As measured, Cr2N (P-31m) has a volume of 9.97 Å³/atom (diffraction). Within PET-OMAD-S (machine-learned potential), beta-dichromium nitride is found to have a volume per atom of 9 Å^3/atom.
Within MACE-MPA-0 (machine-learned potential), tetragonal ordered Sn0.75Ge0.25Se [P4/mmm] is found to have a volume per atom of 26 Å^3/atom.
Within GGA-PBE, monoclinic Cr5TaN6 [Cm] is found to have a volume per atom of 9 Å^3/atom.
hexagonal Nb2TaCN2 [P-6m2] was studied in GGA-PBEsol, where its volume per atom equals 11 Å^3/atom.
As measured, Li (R-3m) has a volume of 21.06 Å³/atom (20 K, diffraction). 9R lithium [R-3m] was studied in BLYP, where its volume per atom equals 20 Å^3/atom.
VCrMo2N4 [P-3m1] (-3.6% biaxial strain in the (0001) plane) was studied in SevenNet-0 (machine-learned potential), where its volume per atom equals 9 Å^3/atom.
Cd2SeTe [R3m] (+3% biaxial strain in the (0001) plane) was studied in bond-order (force field), where its volume per atom equals 32 Å^3/atom.
Within PBE+D3(BJ), hexagonal ZnSiN2 (zinc silicon nitride) [P-6m2] is found to have a volume per atom of 12 Å^3/atom.